Simulation summary

Task: estimate the SevenNet-0 (machine-learned potential) result for Pb$_{In}$ (site 6 of 6) in ordered InP$_{0.375}$As$_{0.625}$ in Cm, No. 8 (1 in every 16 substituted).
Answer: substitution energy 0.75 eV

Q: What does DFT-HSE06 give for the (100) surface plane of AgCuMg in P4/nmm, No. 129 (thickness t = 7.6 Å) (remark: doubtful: it includes the strain energy of another functional's geometry)?
A: The γ$_{surf}$ is 1.09 J/m^2.

Task: estimate the HSE12s result for the (10-10) surface plane of CuF$_{6}$Pt in R-3, No. 148 (thickness t = 7.2 Å) (remark: doubtful: this k-mesh is coarse for a metal).
Answer: E$_{vac}$ − E$_{VBM}$ 10.14 eV

Q: What does DFT-HSE06 give for Ta$_{Sr}$ in distrontium stannate (Sr$_{2}$SnO$_{4}$) in Cmce, No. 64 (1 in every 8 substituted)?
A: The computed max. energy gap near E$_{F}$ is 2.214 eV and the computed HOMO-LUMO gap is 0.000 eV.
When undoped Sr2SnO4 (Cmce) is measured, the optical gap is 4.6 eV (roughly, at an unstated temperature, by optical absorption).

Q: What does DFT-HSE06 give for a (100) thin film of magnesium tin nitride (MgSnN$_{2}$) (film thickness ca. 9 Å, Miller–Bravais indices {10-10} in the hexagonal parent, Ge substitution at the outermost Sn positions)?
A: The computed band-gap energy is 1.80 eV.

Q: What does r2SCAN+D3(BJ) give for neutral Mg$_{In}$ in In$_{2}$Mg$_{5}$Sr in Immm, No. 71 (24-atom supercell)?
A: The DOS within ~0.4 eV of E$_{F}$ is 0.379 states/eV per atom.

Q: What does HSEsol give for the (001) surface plane of AuSn in Pnma, No. 62 (thickness t = 11.1 Å) (remark: doubtful: it includes the strain energy of another functional's geometry)?
A: The γ$_{surf}$ is 0.75 J/m^2.

Task: estimate the BEEF-vdW result for neutral V$_{Rh}$ in GeLa$_{2}$Rh$_{3}$ in P6$_{3}$/mmc, No. 194 (relative to the pure elements, supercell of 36 atoms) (remark: doubtful: it includes the strain energy of another functional's geometry).
Answer: E$_{f}$ 1.92 eV

Q: What does DFT-r2SCAN give for neutral V$_{Sb}$ (next to 2 Al, 2 Ga and 4 Sb) in ordered Ga$_{1.5}$Al$_{0.5}$NSb in P1, No. 1 (32-atom supercell)?
A: The mean outward relaxation of the nearest neighbours around the defect is -0.150 Å and the largest displacement of a host atom is 1.719 Å.

Q: What does r2SCAN+D4 give for the (100) surface plane of AgBHg$_{2}$Se$_{4}$ in I-4, No. 82 (thickness t = 8.6 Å)?
A: The CBM depth below vacuum is 4.24 eV.

Q: What does HSE06+D3(BJ) give for neutral V$_{Se}$ (site 2 of 4) in Bi$_{4}$InSe$_{7}$ in P-3m1, No. 164 (relative to the pure elements, supercell of 36 atoms) (remark: doubtful: it includes the strain energy of another functional's geometry)?
A: The E$_{f}$ is 1.47 eV.

Q: What does DFT-PBEsol give for Se substituting for Cl in KO2Cl in Cmcm (1 in 8)?
A: The M$_{tot}$ per cell is 1 Bohr magnetons.

Task: estimate the N12-SX result for potassium azide (KN$_{3}$) in R-3m, No. 166.
Answer: computed smallest valence-to-conduction band gap at the same k-point 5.750 eV

Q: What does r2SCAN+SOC give for Hf$_{Nb}$ in A15 Nb$_{3}$Pt in Pm-3n, No. 223 (1 in every 24 substituted) (remark: doubtful: it includes the strain energy of another functional's geometry)?
A: The substitution energy is -0.40 eV.

Task: estimate the DFT-HSE06 result for CaIPSr in R3m, No. 160.
Answer: computed max. energy gap near E$_{F}$ 2.377 eV and computed HOMO-LUMO gap 2.377 eV

Q: What does DFT-HSE06 give for Zn$_{Cd}$ (site 4 of 6) in Cd$_{6}$MgSeTe$_{6}$ in R3m, No. 160 (16.7% Zn-doped)?
A: The lattice parameter a is 4.540 Å, the unit-cell edge length c is 78.02 Å, the mean distance between the dopant and its 4 nearest neighbours is 2.719 Å and the ΔV/V (per-atom volumes) is -2.698 %.

Task: estimate the HSE06+D3(BJ) result for Si$_{Se}$ (site 4 of 4) in 4H-niobium(IV) selenide (3.12% Si-doped) (remark: doubtful: the cells may differ in a second way, such as a distortion that only some of them made, so their differences needn't come from the stated change).
Answer: DOS within ~0.4 eV of E$_{F}$ 0.462 states/eV per atom

Q: What does DFT-PBEsol give for the (11-20) surface plane of ordered V$_{2}$Ge$_{0.5}$Si$_{0.5}$N in P-6m2, No. 187 (thickness t = 4.4 Å)?
A: The γ$_{surf}$ is 2.20 J/m^2.

Task: estimate the r2SCAN+SOC result for neutral V$_{Br}$ in BrLa$_{5}$Sb$_{3}$ in P6$_{3}$/mcm, No. 193 (relative to the pure elements, supercell of 36 atoms) (remark: doubtful: it includes the strain energy of another functional's geometry).
Answer: E$_{f}$ 3.52 eV

Q: What does DFT-r2SCAN give for the (010) surface of HfTiSiGe in P21/m (3.7 Å film)?
A: The average nearest-neighbour interatomic distance is 2.580 Å, the film thickness (nucleus to nucleus) is 2.260 Å and the minimum distance between any two atoms is 2.402 Å.

Q: What does rev-vdW-DF2 give for Ru2CoNiAl4 in I4/mmm (remark: doubtful: it includes the strain energy of another functional's geometry)?
A: The enthalpy of formation is -0.64 eV/atom.

Q: What does DFT-HSE06 give for the (11-20) surface plane of LaO$_{6}$SbSn in P312, No. 149 (thickness t = 8.0 Å)?
A: The E$_{vac}$ − E$_{VBM}$ is 7.92 eV.

Q: What does DFT-PBEsol give for the (0001) surface plane of Cu$_{9}$NiPt$_{2}$ in P-3m1, No. 164 (thickness t = 18.8 Å)?
A: The workfunction is 5.11 eV.

Task: estimate the HLE17 result for neutral H$_{i}$ in Ge$_{2}$O$_{8}$ScTa in I-4m2, No. 119 (24-atom supercell) (remark: doubtful: differences from other cells or methods may come from unequal k-meshes, smearings or other settings).
Answer: largest atomic spin magnetic moment 0.773 Bohr magnetons

Q: What does HSEsol+SOC give for HBiSe2O6 in Cc?
A: The computed smallest valence-to-conduction band gap at the same k-point is 4.263 eV and the reciprocal of the direction-averaged inverse hole effective mass is 3.306 m_0.

Q: What does r2SCAN+rVV10 give for the (110) surface plane of AgC$_{2}$Rb in P4/mmm, No. 123 (thickness t = 12.6 Å)?
A: The γ$_{surf}$ is 0.22 J/m^2.

Q: What does HSEsol give for a sheet of Al3B5N5P3 in Cm (1 layer)?
A: The computed band-gap energy is 1.57 eV.

Task: estimate the r2SCAN+SOC result for the (100) surface plane of AlPt$_{5}$Zn$_{2}$ in Pbam, No. 55 (thickness t = 5.4 Å).
Answer: workfunction 4.84 eV

Q: What does DFT-HSE06 give for O$_{N}$ (site 2 of 2) in Hf$_{2}$N$_{4}$Ti$_{3}$ in P-3m1, No. 164 (1 in every 16 substituted)?
A: The substitution energy is -1.45 eV.

Task: estimate the DFT-HSE06 result for a (100) thin film of AlGa$_{3}$Zr$_{3}$ (thickness ≈ 10 Å, indices referred to the ordered cell, In substituted for the outermost Al).
Answer: workfunction 3.82 eV

Q: What does r2SCAN+SOC give for neutral antisite vanadium on the Ga sublattice in GaMnV in I4mm, No. 107 (relative to the pure elements, supercell of 27 atoms)?
A: The E$_{f}$ is -0.42 eV.

Task: estimate the DFT-PBEsol result for ordered Ba$_{0.5}$Sr$_{0.5}$LaAl$_{2}$O$_{6}$ in I4/mmm, No. 139.
Answer: cell volume per atom 11.0 A^3/atom